Computed values

According to HSE06+D3, C3I3N3 (R-3c, #167) (at 4.5 GPa) has a lattice parameter a of 7.540 Å, a c lattice constant of 20.02 Å, a crystal density of 4.637 g/cm3, an average nearest-neighbor distance of 1.571 Å, a minimum first-shell coordination distance d_min of C of 1.325 Å and a longest C–neighbour distance in the first coordination sphere of 1.325 Å. At the r2SCAN+D3(BJ) level, C4H10NO5Re (Pca2_1, #29) (at 1.5 GPa) shows a lattice parameter a of 12.08 Å, a lattice constant b of 5.481 Å, a c lattice constant of 10.81 Å, a crystal density of 3.141 g/cm3, an average nearest-neighbor distance of 1.247 Å and a minimum first-shell coordination distance d_min of H of 1.028 Å. As measured, C4H10NO5Re (Pca21) has a = 12.44, b = 5.748, c = 11.042 Å (100 K, diffraction, on the paper's own axes).